Simulation summary

| compound | space group | expt. | method | volume [Å³/atom] |
|---|---|---|---|---|
| tetragonal RbFeF₄ | #127 | RbFeF4 (Pbcm): volume = 15.30 Å³/atom (diffraction) | r2SCAN+U | 15.4 |